Simulation summary

Within r²SCAN, LiMgPdSn-type CoFeSiV is found to have a maximum on-site magnetic moment of 1.27 μ_B, a magnetization of 0.52 T, a magnitude of the spin polarisation of the Fermi-level density of states of 89 % and an energy change from FM to the most stable non-FM ordering of 64 meV per magnetic atom. In the lab, CoFeSiV (alloy, Fm-3m) shows a saturation moment per atom of 0.525 μB (film, 10 K, saturation magnetisation).
Within r²SCAN, Cr3GaN [P-4m2] is found to have a bulk modulus of 128 GPa.
tetragonal O4TiZn2 was studied in r²SCAN+rVV10, where its bulk modulus equals 184 GPa. In the lab, O4TiZn2 (alloy, Fd-3m) shows a bulk modulus of 162 GPa (synchrotron XRD in a diamond-anvil cell).
Within r²SCAN, the (100) surface of Ir2Te2Y5 [Cmce] is found to have a surface energy of 0.43 J m⁻².
Within HSE06+D3, GeS16W7 [P-6m2] is found to have a cell volume per atom of 17.2 Å3/atom.
HoK2O8PW [Ibca] was studied in r²SCAN, where its bulk modulus equals 60 GPa.
Ga2OSc6 [Fm-3m] was studied in r²SCAN+rVV10, where its computed energy band gap equals 0.00 eV.
Within r²SCAN, AlNi3O6 [P2_1/m] is found to have a total magnetic moment per atom of 0.00 μB/atom.
Within r²SCAN, NiPt3 [R-3m] is found to have a shear elastic modulus of 83 GPa and a Young's modulus of 224 GPa.
The (100) surface of Ca3HgTi8F40 [Cm] was studied in r²SCAN, where its surface energy equals 0.18 J m⁻².
Within r²SCAN+rVV10, the (001) surface of F7NbOSe [Pnma] is found to have a surface energy of 0.19 J m⁻².
A neutral Cd monovacancy in ordered Mg0.4Cd0.6Se [Cmc2_1] (in the cadmium-rich limit) was studied in r²SCAN+rVV10, where its E_form equals 4.12 eV.
The (01-13) surface of Li4Ag4In [P-3m1] was studied in r²SCAN, where its surface energy equals 0.73 J m⁻².
Within r²SCAN+rVV10, As2O6Pb [P-31m] is found to have a computed energy band gap of 2.98 eV.
The (221) surface of L12 Cu3Au [Pm-3m] was studied in r²SCAN, where its workfunction equals 4.70 eV.
Within HSE06, as a correction to r²SCAN+rVV10, the (100) surface of AsPdS [Pbcn] is found to have a HSE06-calculated ionization energy (IE) of 6.12 eV and an EA (HSE06) of 4.63 eV.
Within r²SCAN, against HSE06's band edges, substitutional Cr on the Al site in ordered Ga0.25Al0.75P [P-43m] is found to have a donor ionization energy of 1.53 eV, a defect acceptor level above the valence band edge of 1.57 eV and a trap depth of the deepest defect level, relative to the nearest band edge of 0.79 eV.
In2P4SnZn [I-42m] was studied in HSE06, where its computed direct gap Eg^dir equals 1.52 eV and its computed band gap including spin-orbit coupling equals 1.48 eV.
Within r²SCAN, AuMn7N2 [P4/mmm] is found to have a cell volume per atom of 12.8 Å3/atom.
Within r²SCAN+rVV10, the (01-12) surface of Pb3FeSn12Te16 [R3m] is found to have a surface energy of 0.44 J m⁻².
As15BiZr16 [Im-3m] was studied in r²SCAN, where its bulk modulus equals 122 GPa.
Within r²SCAN, ordered Mg0.5Hg0.5O [R-3m] is found to have a r2SCAN high-frequency relative permittivity of 4.86.
Within r²SCAN, NaO3P [P-1] is found to have a density of 2.69 g/cm^3, an energy above the convex hull of competing phases of -71 meV atom⁻¹ and a cohesive energy Ec of 5.00 eV atom⁻¹. Experimentally, NaO3P (phase not stated) has a density of 2.484 g/cm³ (sodium hexametaphosphate, glassy or granular).
Within r²SCAN, H2Ta [Fm-3m] is found to have a ΔHf of -0.11 eV atom⁻¹.
Within r²SCAN, Be8Ge4P16Si3W [I-4] (remark: the magnetic order is undecided) is found to have a maximum on-site magnetic moment of 0.92 μ_B, a magnetization of 0.04 T and an energy change from FM to the most stable non-FM ordering of -14 meV per magnetic atom.
The (010) surface of AgBe8Cd15O24 [P1] was studied in r²SCAN, where its surface energy equals 0.97 J m⁻².
CoMnO3 [R-3] was studied in r²SCAN+U, where its ΔHf equals -1.68 eV atom⁻¹.
Within r²SCAN+rVV10, Al4Ho3Pt4 [Immm] is found to have a bulk modulus of 133 GPa.
CaEuIn [Pnma] was studied in r²SCAN, where its ΔHf equals -0.46 eV atom⁻¹.
Within r²SCAN, the (010) surface of TbSnGe [Cmcm] is found to have an adsorption energy of the undissociated H2 molecule with the r²SCAN meta-GGA of -0.16 eV.
Within r²SCAN+D4, N3Y4 [R-3m] (nonmagnetic calculation) is found to have a ΔHf of -1.70 eV atom⁻¹.
YCrO4 [I41/a] was studied in HSE06, where its computed energy band gap equals 1.91 eV.